At the GGA-PBEsol level, indium at the palladium position (next to 4 Li, 1 Mg, 3 Mn and 6 Pd) in Li₂MgMnPd₄ (space group R3̄m) (25% In substitution) shows an a-axis length of 4.369 angstrom, a c lattice constant of 21.64 angstrom, a mean dopant-site bond length (CN = 14) of 2.872 angstrom and a relative change in volume per atom of 7.409 %.
According to GGA-PBEsol, the (100) facet of CoNiSi₂ (space group Pmn2₁) (slab thickness = 4.7 Å) has a WF of 4.90 eV.
At the revPBE level, fcc In shows a cell volume per atom of 28.9 A^3/atom. Measurements on In (I4/mmm) find a volume of 26.14 Å³/atom (diffraction).
At the rev-vdW-DF2 level, antimony at the tellurium position (next to 6 Ge) in Ge₂Sc₂Te₅ (space group P3̄m1) (1/20 substitution) shows an a-axis length of 4.152 angstrom, a c lattice constant of 17.08 angstrom, a mean dopant-site bond length (CN = 6) of 2.877 angstrom and a relative change in volume per atom of -0.762 %.
According to GGA-PBEsol, GaAlPSb (space group R3m) has a formation energy per atom of -0.18 eV atom⁻¹.
At the GGA-PBEsol level, the (110) surface of Li2AgIn (space group F-43m) (4.6 Å film) shows an average nearest-neighbor distance ⟨dNN⟩ of 2.714 angstrom, a geometric slab thickness excluding atomic radii of 2.862 angstrom and a minimum atomic pair distance r_min of 2.687 angstrom.
According to revPBE+D3(BJ), the (11-20) surface of Al4P2AsSb (space group R3m) (6.0 Å film) has an electron affinity (EA) of 5.00 eV.
At the DFT-LDA level, Ti2Sn2S7Se (space group Cm) shows a DOS within ~0.4 eV of EF of 0.258 states/eV per atom.
At the GGA-PBE level, Cs₄LiNa₃O₈Si₂ (space group P1) shows a cell volume per atom of 18.3 A^3/atom.
At the r²SCAN level, 1T-NbSe₂ (remark: doubtful: it includes the strain energy of another functional's geometry) shows a formation energy per atom of -0.93 eV atom⁻¹.
According to GGA-PBE, the (001) facet of BaSi (space group Cmcm) (slab thickness = 8.3 Å) has a WF of 2.54 eV.
According to r2SCAN+rVV10, the (010) facet of AlGaInP₃ (space group Imm2) (slab thickness = 7.9 Å) (remark: doubtful: it includes the strain energy of another functional's geometry) has a specific surface energy of 0.99 J/m2.